DFT results

| formula | symmetry | system | experimental value | theory | remark | atomic volume [Å^3/atom] |
|---|---|---|---|---|---|---|
| Rb$_{3}$Na$_{6}$SbAs$_{2}$O$_{12}$ | No. 23 | - | - | DFT-PBEsol | - | 16.2 |
| ordered Li$_{0.5}$Na$_{0.5}$TaS$_{3}$ | No. 38 | - | - | DFT-PBEsol | - | 28.7 |
| NiSi | No. 123 | - | NiSi (Pnma): volume = 12.15 Å³/atom (diffraction) | DFT (r2SCAN) | - | 10.9 |
| ordered CaYO$_{2}$I$_{0.5}$Br$_{0.5}$ | No. 99 | - | - | DFT-PBEsol | - | 19.9 |
| AtIBr$_{2}$ | No. 36 | - | - | r2SCAN+D4 | - | 40.5 |
| SrZrO3 | Cmcm | at 7.5 GPa | SrZrO3 (Pnma) at ambient pressure: volume = 13.79 Å³/atom (diffraction) | PET-MAD-S 1.6 (machine-learned potential) | - | 13.3 |
| CsAgAu$_{2}$Se$_{2}$ | No. 2 | - | - | DFT-PBEsol | - | 30.7 |
| In$_{3}$Al$_{2}$N$_{2}$As$_{3}$ | No. 160 | - | - | DFT (r2SCAN) | - | 20.6 |
| Ba2IrPtSe6 | Fm-3m | - | - | MS0 | - | 25.4 |
| Hg5SSeTe3 | R3m | -1.6% biaxial strain in the (0001) plane | - | Stillinger-Weber (force field) | - | 30.1 |
| Ti$_{6}$In$_{2}$N | No. 164 | P = 1.5 GPa | - | SOGGA | - | 15.5 |
| CdGa$_{4}$P$_{4}$S | No. 160 | biaxial ε$_{∥}$ = -0.75%, (10$\bar{1}$0) plane | - | PET-OMAD-S (machine-learned potential) | - | 20.7 |
| C$_{10}$H$_{6}$Br$_{2}$N$_{2}$O$_{4}$ | No. 2 | - | - | rVV10 | - | 12.2 |
| SrNi$_{2}$Ga$_{2}$ | No. 129 | - | - | hybrid DFT (HSE06) | - | 17.8 |
| MnRu$_{2}$Ga | No. 166 | biaxial ε$_{∥}$ = -0.75%, (10$\bar{1}$0) plane | - | DFT (r2SCAN) | - | 13.1 |
| Cd2ZnS2Te | P3m1 | -1.5% uniaxial strain along [1-100] | - | DFT-PBEsol | - | 25.7 |
| Ga$_{2}$B$_{3}$N$_{5}$ | No. 8 | biaxial ε$_{∥}$ = +1.5%, (010) plane | - | DFT (r2SCAN) | - | 8.1 |
| K$_{2}$Li$_{2}$SrP$_{2}$ | No. 166 | - | - | MACE-MPA-0 (machine-learned potential) | - | 30.6 |
| HfNb3N4 | C2/m | - | - | DFT (r2SCAN) | - | 11.1 |
| Sc$_{6}$Ag$_{2}$Ga$_{3}$Sn | No. 107 | - | - | hybrid DFT (HSE06) | - | 19.9 |
| KAgCrO$_{4}$ | No. 82 | - | - | hybrid DFT (HSE06) | - | 20.8 |
| V$_{3}$W$_{2}$ | No. 12 | - | - | DFT-PBEsol | - | 14.0 |
| AuZnI3 | C2/m | - | - | r2SCAN+rVV10 | doubtful: the cell's symmetry or starting geometry may have kept it from a lower structure | 35.5 |
| ordered Hf$_{0.5}$Zr$_{0.25}$Ti$_{0.25}$N | No. 12 | [100] axis strained uniaxially by +2% | - | DFT-PBEsol | - | 11.2 |